Calculated properties

LaLu3Ni4Sn2 (space group Amm2) by r2SCAN -> volume 19.5 Å³/atom
Sn5GeSi5C (space group Cm) by PBEsol -> volume 23.7 Å³/atom
ordered PbSnSe0.5S0.5Te (space group Pmm2) by PBEsol -> volume 29.3 Å³/atom
Ba2MgO6S (space group Fm-3m) by PBEsol -> volume 11.9 Å³/atom
CaPbSn2TeS3 (space group C2/m) by r2SCAN -> volume 27.4 Å³/atom
CaIrSn3 (space group I4mm) by r2SCAN+SOC -> volume 25.1 Å³/atom
zircon-type O4VY by PET-OMAD-S (machine-learned potential) -> volume 13.1 Å³/atom; vs measured: volume = 13.28 Å³/atom (diffraction)
Fe5Si (space group P4/mmm) by r2SCAN -> volume 11.5 Å³/atom
As2Mo3P (space group R32) by SevenNet-l3i5 (machine-learned potential) -> volume 15.9 Å³/atom
BHfIr6Zr (space group F-43m) by MACE-MPA-0 (machine-learned potential) -> volume 14.8 Å³/atom
Ni7V (space group Amm2) by HSE03 -> volume 10.6 Å³/atom
SrTiSn3 (space group P63/mmc) by r2SCAN -> volume 26.5 Å³/atom